DFT-PBEsol run on KIO3 in Pmn21, #31 finished: volume per atom = 17.1 Å³ per atom [lab value: KIO3 (P1): volume = 17.78 Å³/atom (diffraction)]
DFT-PBEsol run on NbTiSi2 in Amm2, #38 finished: heat of formation = -0.76 eV/atom
PET-MAD-S 1.6 (machine-learned potential) run on Al7P2As3Sb2 in R3m finished: incompressibility = 65 GPa
PBEsol+D3 run on Na2SbO3F in I4mm, #107 finished: incompressibility = 84 GPa
HSE06+D3 run on S in Cmme, #67 finished: distance from S to its farthest first-shell neighbor = 1.860 Å
DFT-r2SCAN run on CsLi2Cl2I in P21/m, #11 finished: lattice parameter along the a axis = 7.652 Å, b-axis lattice constant = 6.045 Å, cell parameter along the c axis = 8.586 Å, ρ = 3.006 g/cm^3, average nearest-neighbor distance = 2.568 Å, conventional-cell β = 106.6 degrees
DFT-PBEsol run on Cr4Zn in I4/m, #87 (remark: without LO-TO splitting) finished: maximum zone-center phonon frequency (no LO-TO splitting) = 314 cm⁻¹
DFT-r2SCAN run on Sc2AgP2O in C2/m finished: ρ = 4.684 g/cm^3, average nearest-neighbor distance = 2.228 Å, lattice parameter along the a axis = 14.23 Å, b-axis lattice constant = 3.857 Å, cell parameter along the c axis = 9.786 Å, conventional-cell β = 133.3 degrees
AM05 run on Li2CdSiSe2Te2 in C2, #5 finished: volume per atom = 26.8 Å³ per atom
OFR2 run on Mo7Ir in Pm-3, #200 finished: volume per atom = 15.4 Å³ per atom
TM run on TiPd2In in P4/mmm (remark: doubtful: it includes the strain energy of another functional's geometry) finished: heat of formation = -0.58 eV/atom
DFT-HSE06 run on AsRhF6 in R-3, #148 finished: theoretical smallest valence-to-conduction band gap at the same k-point = 3.544 eV